Computed values

At the hybrid DFT (HSE06) level, Rb2TeO2F4 [I4/m] (remark: doubtful: two programs disagree under PBEsol) shows an a-axis length of 6.005 Å, a c-axis lattice parameter of 10.01 Å, a shortest Te–neighbor distance in the first coordination shell of 1.801 Å and a largest Te–ligand distance in the first coordination shell of 1.935 Å. According to DFT (r2SCAN), Cd1 Hg1 Se5 Zn3 [Imm2] has an a-axis length of 4.123 Å, a b-axis lattice constant of 4.123 Å, a c-axis lattice parameter of 29.63 Å, a crystal density of 5.961 g/cc, a mean nearest-neighbour (NN) spacing of 2.504 Å and a shortest Cd–neighbor distance in the first coordination shell of 2.638 Å. At the DFT (r2SCAN) level, Ag1 Pt4 Sb3 Sr2 [P-4m2] shows an a-axis length of 4.659 Å, a c-axis lattice parameter of 10.49 Å, a crystal density of 10.42 g/cc, a mean nearest-neighbour (NN) spacing of 2.804 Å, a shortest Pt–neighbor distance in the first coordination shell of 2.577 Å and a largest Pt–ligand distance in the first coordination shell of 2.690 Å. According to DFT (r2SCAN), Ag3 Au4 Pd1 [I4/mmm] (+2.4% (001) biaxial strain) has an a-axis length of 4.187 Å, a c-axis lattice parameter of 15.68 Å, a crystal density of 14.71 g/cc, a mean nearest-neighbour (NN) spacing of 2.858 Å, a shortest Au–neighbor distance in the first coordination shell of 2.849 Å and a largest Au–ligand distance in the first coordination shell of 2.961 Å. According to r²SCAN+D3(BJ), C12H12S4 [P2_1/c] (under 2 GPa) has an a-axis length of 6.036 Å, a b-axis lattice constant of 13.34 Å, a c-axis lattice parameter of 12.63 Å, a crystal density of 1.860 g/cc, a mean nearest-neighbour (NN) spacing of 1.237 Å and a shortest S–neighbor distance in the first coordination shell of 1.734 Å. According to DFT (r2SCAN), O6 Rb1 Sb1 V2 [I-42m] (under 9 GPa) has an a-axis length of 5.329 Å, a c-axis lattice parameter of 7.690 Å, a crystal density of 6.160 g/cc, a mean nearest-neighbour (NN) spacing of 2.031 Å, a shortest Rb–neighbor distance in the first coordination shell of 2.601 Å and a largest Rb–ligand distance in the first coordination shell of 2.835 Å. At the DFT-PBEsol level, Ga9 Mn3 Y1 [C2/m] (-1.5% strain applied along the [001] axis) shows an a-axis length of 5.091 Å, a b-axis lattice constant of 12.56 Å, a c-axis lattice parameter of 6.522 Å, a crystal density of 7.514 g/cc, a mean nearest-neighbour (NN) spacing of 2.549 Å and a shortest Mn–neighbor distance in the first coordination shell of 2.498 Å. At the r²SCAN+D3(BJ) level, urea phase IV (CH4N2O) (under 0.5 GPa) (remark: doubtful) shows an a-axis length of 3.663 Å. At the DFT (r2SCAN) level, Ag3 Se4 Te1 [C2/m] (C2/m-ordered, unlike-pair fraction 42%) shows an a-axis length of 11.11 Å, a b-axis lattice constant of 7.967 Å, a c-axis lattice parameter of 4.063 Å, a crystal density of 7.087 g/cc and a mean nearest-neighbour (NN) spacing of 2.712 Å. According to DFT (r2SCAN), Ge2 Hg1 O5 [P-1] has an a-axis length of 5.466 Å, a b-axis lattice constant of 5.556 Å, a c-axis lattice parameter of 7.077 Å, a crystal density of 7.497 g/cc and a mean nearest-neighbour (NN) spacing of 1.845 Å. At the DFT (r2SCAN) level, Ga2 Mg1 Y3 [P4/mmm] shows an a-axis length of 3.630 Å, a c-axis lattice parameter of 11.00 Å, a crystal density of 4.930 g/cc and a mean nearest-neighbour (NN) spacing of 3.113 Å. According to DFT-PBEsol, AgCrF5 [Immm] (no spin) has an a-axis length of 3.716 Å, a b-axis lattice constant of 6.695 Å, a c-axis lattice parameter of 8.156 Å, a crystal density of 4.171 g/cc and a mean nearest-neighbour (NN) spacing of 1.885 Å. At the DFT (r2SCAN) level, Al1 Cu3 Mn4 [Immm] shows an a-axis length of 3.974 Å, a b-axis lattice constant of 4.031 Å, a crystal density of 8.021 g/cc, a mean nearest-neighbour (NN) spacing of 2.349 Å, a shortest Mn–neighbor distance in the first coordination shell of 2.283 Å and a largest Mn–ligand distance in the first coordination shell of 2.849 Å. At the r²SCAN+D3(BJ) level, C2H7N3O2 [P-1] (under 2 GPa) shows an a-axis length of 4.124 Å, a b-axis lattice constant of 6.193 Å, a crystal density of 1.749 g/cc, a mean nearest-neighbour (NN) spacing of 1.125 Å, a shortest N–neighbor distance in the first coordination shell of 1.027 Å and a largest N–ligand distance in the first coordination shell of 1.448 Å. As measured, C2H7N3O2 (P-1) has a = 4.345, b = 6.295, c = 8.543 Å (single crystal, 293 K, single-crystal X-ray diffraction, on the paper's own axes). At the r²SCAN+D3(BJ) level, C8H5ClN4 [P-1] (under 3 GPa) shows an a-axis length of 3.435 Å, a b-axis lattice constant of 9.452 Å, a c-axis lattice parameter of 10.88 Å, a crystal density of 1.908 g/cc, a mean nearest-neighbour (NN) spacing of 1.215 Å and a shortest N–neighbor distance in the first coordination shell of 1.319 Å. When C8H5ClN4 (P-1) is measured, a = 3.755, b = 10.098, c = 11.314 Å (187 K, X-ray diffraction, on the paper's own axes). According to DFT-PBEsol, Co3 Mn2 Ni3 Pt4 [P2/m] (+1.5% (001) biaxial strain) has an a-axis length of 5.330 Å, a b-axis lattice constant of 2.692 Å, a c-axis lattice parameter of 10.86 Å, a crystal density of 13.67 g/cc, a mean nearest-neighbour (NN) spacing of 2.559 Å and a shortest Ni–neighbor distance in the first coordination shell of 2.541 Å. At the r²SCAN+rVV10 level, Pt1 Se2 Te2 Zr1 [P-3m1] shows an a-axis length of 3.827 Å, a c-axis lattice parameter of 12.01 Å, a crystal density of 7.625 g/cc and a mean nearest-neighbour (NN) spacing of 2.711 Å. According to r²SCAN+D3(BJ), Hf2SnS4Se2 [P3m1] has an a-axis length of 3.680 Å, a c-axis lattice parameter of 18.03 Å, a crystal density of 5.984 g/cc, a mean nearest-neighbour (NN) spacing of 2.578 Å, a shortest Se–neighbor distance in the first coordination shell of 2.662 Å and a largest Se–ligand distance in the first coordination shell of 2.668 Å. At the hybrid DFT (HSE06) level, Cd4 Hg1 Se2 Te3 [R3m] (under 4 GPa) shows an a-axis length of 4.412 Å, a c-axis lattice parameter of 53.99 Å, a crystal density of 6.517 g/cc, a mean nearest-neighbour (NN) spacing of 2.670 Å, a shortest Se–neighbor distance in the first coordination shell of 2.602 Å and a largest Se–ligand distance in the first coordination shell of 2.647 Å. According to hybrid DFT (HSE06), ilmenite LiNbO3 has an a-axis length of 5.194 Å, a c-axis lattice parameter of 14.27 Å, a crystal density of 4.416 g/cc, a mean nearest-neighbour (NN) spacing of 1.930 Å, a shortest Nb–neighbor distance in the first coordination shell of 1.875 Å and a largest Nb–ligand distance in the first coordination shell of 2.117 Å. Experimentally, it has a = 5.212, c = 14.356 Å (diffraction). Experimentally, LiNbO3 (R3c) has a density of 4.63 g/cm³ (single crystal). According to DFT (r2SCAN), Au9InSn2 [P-6m2] (+3% biaxial strain in the (0001) plane) has an a-axis length of 3.700 Å, a crystal density of 13.92 g/cc, a mean nearest-neighbour (NN) spacing of 2.776 Å, a shortest Sn–neighbor distance in the first coordination shell of 2.796 Å, a largest Sn–ligand distance in the first coordination shell of 2.800 Å and an out-of-plane strain ε⊥ for the (0001) orientation of -4.187 %. At the PBE+U level, Bi1 F8 Na1 Ni2 [I422] shows an a-axis length of 5.442 Å and a c-axis lattice parameter of 10.69 Å. At the DFT (r2SCAN) level, Nb8 Ni3 Pt1 [C2/m] shows an a-axis length of 8.403 Å, a b-axis lattice constant of 7.162 Å, a c-axis lattice parameter of 6.641 Å, a crystal density of 9.758 g/cc, a mean nearest-neighbour (NN) spacing of 2.652 Å and a lattice angle β of the conventional cell of 108.4 °. At the DFT-PBEsol level, Co2 Ni8 Rh1 [C2/m] (-1.6% (010) biaxial strain) shows an a-axis length of 12.45 Å, a b-axis lattice constant of 3.553 Å, a c-axis lattice parameter of 5.445 Å, a crystal density of 9.857 g/cc, a mean nearest-neighbour (NN) spacing of 2.400 Å and a shortest Ni–neighbor distance in the first coordination shell of 2.379 Å. At the DFT (r2SCAN) level, Sr2RuCuZn6 [C2/m] shows an a-axis length of 11.12 Å, a b-axis lattice constant of 6.443 Å, a c-axis lattice parameter of 6.817 Å, a crystal density of 5.922 g/cc, a mean nearest-neighbour (NN) spacing of 2.558 Å and a lattice angle β of the conventional cell of 122.8 °. At the hybrid DFT (HSE06) level, Ca4 O5 S3 Sn2 [Pm] shows an a-axis length of 6.657 Å, a b-axis lattice constant of 3.467 Å, a c-axis lattice parameter of 10.91 Å, a crystal density of 3.901 g/cc, a mean nearest-neighbour (NN) spacing of 2.261 Å and a lattice angle β of the conventional cell of 104.1 °. At the DFT (r2SCAN) level, ε-Ni3N shows an a-axis length of 4.572 Å, a c-axis lattice parameter of 4.241 Å, a crystal density of 8.221 g/cc, a mean nearest-neighbour (NN) spacing of 1.865 Å, a shortest Ni–neighbor distance in the first coordination shell of 1.865 Å and a largest Ni–ligand distance in the first coordination shell of 1.865 Å. Experiment gives it a = 4.622, c = 4.306 Å. Experiment gives Ni3N (hexagonal, P6322) a density of 7.66 g/cm³. At the DFT (r2SCAN) level, Bi2 In6 P1 Sb3 [Cm] shows an a-axis length of 23.95 Å, a b-axis lattice constant of 4.608 Å, a c-axis lattice parameter of 7.965 Å, a crystal density of 6.020 g/cc, a mean nearest-neighbour (NN) spacing of 2.761 Å and a lattice angle β of the conventional cell of 109.3 °. According to DFT (r2SCAN), As3 Ga1 In5 N3 [P3m1] (under 10 GPa) has an a-axis length of 3.453 Å, a c-axis lattice parameter of 18.25 Å, a crystal density of 8.020 g/cc, a mean nearest-neighbour (NN) spacing of 2.446 Å, a shortest N–neighbor distance in the first coordination shell of 2.316 Å and a largest N–ligand distance in the first coordination shell of 2.380 Å. At the DFT (r2SCAN) level, orthorhombic CsPbBr3 shows an a-axis length of 9.851 Å, a b-axis lattice constant of 4.610 Å, a c-axis lattice parameter of 16.94 Å, a crystal density of 5.006 g/cc, a mean nearest-neighbour (NN) spacing of 3.117 Å and a shortest Pb–neighbor distance in the first coordination shell of 2.867 Å. Experimentally, it has a = 8.261 Å (powder XRD, on the paper's own axes) and a density of 4.87 g/cm³ (orthorhombic, 300 K). According to DFT (r2SCAN), Nb4 Ti1 [I4/m] (under 6 GPa) has an a-axis length of 7.256 Å, a c-axis lattice parameter of 3.264 Å, a crystal density of 8.107 g/cc, a mean nearest-neighbour (NN) spacing of 2.778 Å, a shortest Ti–neighbor distance in the first coordination shell of 2.850 Å and a largest Ti–ligand distance in the first coordination shell of 3.264 Å. According to hybrid DFT (HSE06), Ag1 Al2 Cu1 S4 [I-42m] (under 10 GPa) has an a-axis length of 5.126 Å, a c-axis lattice parameter of 10.92 Å, a crystal density of 4.094 g/cc, a mean nearest-neighbour (NN) spacing of 2.243 Å, a shortest Cu–neighbor distance in the first coordination shell of 2.240 Å and a largest Cu–ligand distance in the first coordination shell of 2.240 Å.